Q: What does DFT (LDA) give for Li5PS4Cl2 (space group Amm2) (uniaxial strain ε = -4.5% along [010])?
A: The calculated band gap is 2.3 eV.

Q: What does DFT-r2SCAN give for SbScO3 (space group R3m) (remark: doubtful)?
A: The hole mass (harmonic mean over directions) is 1.730 m_e.

Task: estimate the MACE-MPA-0+D3(BJ) (machine-learned potential) result for trigonal selenium (space group P3121) (+4.5% [11-20] uniaxial strain, lateral dimensions fixed).
Answer: energy relative to the unstrained cell 4.231 meV/atom and uniaxial stress, positive in tension 0.983 GPa

Task: estimate the DFT (LDA) result for Ga4Fe5Mn (space group P4/mmm) (+1.12% shear, axes [100] and [001]).
Answer: density of states within about 0.2 eV of the Fermi level 1.219 states/eV per atom, spin polarisation near the Fermi level -16.97 % and largest spin moment on one atom 1.894 μB

Q: What does rVV10 give for TiB (space group Pnma) (+1.2% biaxial strain in the (010) plane)?
A: The calculated band gap is 0.0 eV.
As measured, unstrained TiB (Pnma) has a band gap of 0 eV (a metal, no gap).

Q: What does DFT-PBEsol give for Ni6VGe6 (space group P6/mmm) (remark: without LO-TO splitting)?
A: The top optical phonon is 372 cm-1.

Q: What does DFT (LDA) give for LiNbRuGe (space group F-43m) (on the lattice of LiNbRuSi)?
A: The bulk modulus is 220 GPa.

Q: What does PBE0 give for BeNaSb (space group P4/nmm)?
A: The calculated smallest direct gap is 1.703 eV.

Q: What does PET-OMAD-S (machine-learned potential) give for NbMo2VSe8 (space group P2/m)?
A: The volume is 19 Å³/atom.

Task: estimate the DFT-PBEsol result for V2Li2Se3S (space group P3m1).
Answer: bulk modulus 76 GPa

Task: estimate the DFT-HSE06 result for lithium phosphate (Li3PO4) (space group Pnma) ((010)-plane biaxial strain: +3%, cell clamped out of plane).
Answer: calculated smallest direct gap 7.479 eV
As measured, unstrained Li3PO4 (Pnma) has an optical gap of 8.16 eV (single crystal, 293 K, optical absorption edge at K = 100 cm-1).

Q: What does SevenNet-0 (machine-learned potential) give for Ni2WTiHf2Si6 (space group Cm)?
A: The energy of formation is -0.5 eV/atom.